## LaCmCl$_6$ [P-6]
HSE results
electron effective mass: 0.93 m₀

## Pd$_6$LaTe$_2$ [I4mm], (100) surface, 4.1 Å thick layer
HSE results
mean density of states in a window of roughly ±0.2 eV centred on E$_F$: 0.417 states/eV per atom

## FrNaH2 [P4/nmm], (100) surface, 9.0 Å film
r2SCAN+SOC results
electron affinity: 0.69 eV

## tantalum digermanide [Fmmm]
PET-OMat-S (machine-learned potential) results
atomic volume: 16.5 A^3/atom
expt.: TaGe2 (P6222): volume = 15.79 Å³/atom (diffraction)

## Co$_3$Ti [P6$_3$/mmc], (0001) surface, 10.3 Å thick layer
r²SCAN results
remark: doubtful
vacuum work function: 4.83 eV

## ZnCaBa$_4$ [P4/mmm], (110) surface, 8.7 Å thick layer
r²SCAN results
vacuum work function: 2.35 eV

## Al$_3$RhMg$_2$ [P6$_3$/mmc], (10-10) surface, 13.6 Å thick layer
HSE results
calculated band gap: 0.00 eV

## WMoIrRh [Pmmm], Mn substituting for Rh, 1 in 8
r²SCAN results
cell parameter a: 3.865 Å
lattice parameter b: 3.887 Å
unit-cell parameter c: 3.907 Å
average of the 12 shortest interatomic distances from the doping site: 2.745 Å
change in cell volume per atom: -0.067 %

## NiRhV$_4$Ta$_2$ [Pm]
AM05 results
mean density of states in a window of roughly ±0.4 eV centred on E$_F$: 1.085 states/eV per atom

## Ag$_2$MgBa$_3$ [P4/mmm]
r2SCAN+SOC results
mean density of states in a window of roughly ±0.4 eV centred on E$_F$: 0.866 states/eV per atom

## Al$_7$Pd$_2$Y$_3$ [R-3m]
r²SCAN results
mean density of states in a window of roughly ±0.4 eV centred on E$_F$: 0.447 states/eV per atom

## Ga$_4$MgSr, film, in (10-10) orientation,, ≈12-Å-thick layer with the outermost Ga substituted by Al, indices in the ordered crystal's lattice basis
r²SCAN results
remark: doubtful
mean density of states in a window of roughly ±0.2 eV centred on E$_F$: 0.409 states/eV per atom

## Sn$_3$Co$_2$Y$_3$ [C2/m], (010) surface, 8.6 Å thick layer
GGA-PBEsol results
surface energy σ: 1.58 J/m²

## Zn$_5$Mg$_2$STe$_6$ [R3m], neutral sulfur antisite on the tellurium site (STe) (site 1 of 6), relative to the pure elements, supercell of 42 atoms
DFT-LDA results
remark: doubtful: it includes the strain energy of another functional's geometry
E$_f$: -1.19 eV

## HgBaKSb [F-43m], neutral barium antisite on the potassium site (BaK), relative to the pure elements, supercell of 32 atoms
PET-MAD-S 1.6 (machine-learned potential) results
E$_f$: -1.09 eV

## Au$_7$InGe$_2$ [I4/mmm], substitutional nickel impurity at the gold site (NiAu) (4-fold site), with 7.14% nickel
r2SCAN+SOC results
mean density of states in a window of roughly ±0.4 eV centred on E$_F$: 0.379 states/eV per atom

## ordered RhGe$_{0.75}$Si$_{0.25}$ [Pm], substitutional arsenic impurity at the germanium site (AsGe) (site 3 of 3), 1 in every 12 substituted
GGA-PBEsol results
substitutional energy: -0.01 eV

## RuRb$_2$I$_6$ [Fm-3m]
r2SCAN+rVV10 results
magnetic moment: 0.22 μB per atom

## Al$_4$Pt$_2$TaTi [Pmm2], neutral tantalum antisite on the aluminum site (TaAl) (site 2 of 4), relative to the pure elements, supercell of 32 atoms
GGA-PBEsol results
E$_f$: 0.18 eV

## Zn$_2$CuTa, film, in (110) orientation,, roughly 8 Å in thickness, outermost Cu sites occupied by Au
HSE results
vacuum work function: 4.43 eV

## Ni$_2$ScP$_2$ [I4/mmm], neutral scandium antisite on the nickel site (ScNi), relative to the pure elements, supercell of 25 atoms
vdW-DF2 results
remark: doubtful: it includes the strain energy of another functional's geometry
E$_f$: 2.23 eV

## lithium cuprate [C2/m], substitutional nickel impurity at the lithium site (NiLi), 1 in every 12 substituted
HSE results
calculated gap between the highest occupied and lowest unoccupied levels: 0.538 eV
total magnetization of the cell: 7 Bohr magnetons
largest local spin magnetic moment μ$_{spin}$: 1.188 Bohr magnetons

## HfZr3O8 [Pm]
GGA-PBEsol results
atomic volume: 9.9 A^3/atom

## IrGe [Pnma], (100) surface, 5.6 Å thick layer
DFT-LDA results
vacuum work function: 5.21 eV

## Al$_5$NiRh$_2$Ru$_2$, film, in (110) orientation,, roughly 8 Å in thickness, outermost Ru sites occupied by Pt
HSE results
calculated band gap: 0.00 eV

## InAl$_2$B$_3$P$_3$Sb$_3$ [P31m]
r²SCAN results
ΔH$_f$: -0.09 eV atom⁻¹

## tetragonal thallium monosulfide [I4/mcm]
r²SCAN results
calculated band gap: 0.84 eV
expt.: band gap = 0.9 eV

## Ta3NbC2N2 [P-6m2], (11-20) surface, 4.5 Å film
r2SCAN+SOC results
mean density of states in a window of roughly ±0.2 eV centred on E$_F$: 0.674 states/eV per atom

## Cu$_2$PtFe [P4mm], (110) surface, 5.7 Å thick layer
DFT-LDA results
magnetic moment: 0.80 μB per atom

## ZnBaCl$_4$ [Pbcn], neutral chlorine-site vacancy (VCl) (site 1 of 2), relative to the pure elements, supercell of 24 atoms
r2SCAN+D4 results
remark: doubtful: it includes the strain energy of another functional's geometry
E$_f$: 4.17 eV

## Co$_5$Ba$_2$Ge$_4$ [C2/m]
PBEsol+DMFT results
largest long-lived d-shell local moment in the paramagnetic state: 0.656 Bohr magnetons
maximum instantaneous local moment of a d shell: 1.521 Bohr magnetons
QP mass enhancement: 1.635

## Hf2CrN3 [Immm]
r²SCAN results
cell parameter a: 3.127 Å
lattice parameter b: 4.481 Å
unit-cell parameter c: 9.359 Å
crystal density: 11.42 g/cm³
mean nearest-neighbour distance: 2.173 Å
min. internuclear distance: 2.170 Å